Simulation summary

According to PBEsol, orthorhombic SnVO₄ (Cmmm) has a formation energy of -2.05 eV/atom. According to WC, a freestanding sheet of SnPbO₂ has a conduction band minimum below the vacuum level of 1.99 eV. According to GLLB-SC, hexagonal CdS (P6₃mc) ((101̄0)-plane biaxial strain: +0.5%) has a calculated lowest direct bandgap of 2.338 eV. Experimentally, unstrained CdS (zincblende, F-43m) has a band gap of 2.4 eV (300 K, direct). According to HSE03, tetragonal Ti₂CaBaO₆ (I4̄2m) ((100)-plane biaxial strain: +3.6%) has a calculated band-gap energy of 3.12 eV. According to PBEsol, alpha-FeSi₂ has a formation energy of -0.49 eV/atom. Measurements on it find a formation enthalpy of -77.8 kJ/mol (tetragonal). According to rev-vdW-DF2, orthorhombic Sn₆S₅Se (Amm2) ((001)-plane biaxial strain: -1%) has a cell volume per atom of 24.2 Å3/atom. According to PBEsol, orthorhombic Ti₂SrCaO₆ (Amm2) has a crystal density of 4.541 g/cc, an avg. NN distance r_NN of 2.013 Å, a unit-cell parameter a of 7.716 Å, a lattice parameter b of 5.479 Å, a unit-cell parameter c of 5.525 Å and a Ti-site bond length averaged over the 6 nearest neighbours of 1.944 Å. According to PBEsol, HfSn3O8 (Cmmm) has a cell volume per atom of 10.9 Å3/atom. According to PBEsol, monoclinic InScN₂ (C2/m) (sheared by +0.75% between the [001] and [010] axes) (remark: without LO-TO splitting) has an ω_max(Γ) of 583 cm-1. At the PBEsol level, cubic Ni₄YGd₃Sb₄ (P4̄3m) (at p = 12 GPa) shows a reciprocal of the direction-averaged inverse hole effective mass of 0.285 mₑ and a largest on-site spin moment of 6.887 μB. According to MS2, SrHfO3 (Cmcm) has a calculated lowest direct bandgap of 4.226 eV. As measured, SrHfO3 (Pnma) has a band gap of 6.1 eV (film, spectroscopic ellipsometry). At the PBE+D3(BJ) level, orthorhombic GeMoP₂F₄ (Amm2) (remark: doubtful) shows a reciprocal of the direction-averaged inverse hole effective mass of 2.353 mₑ.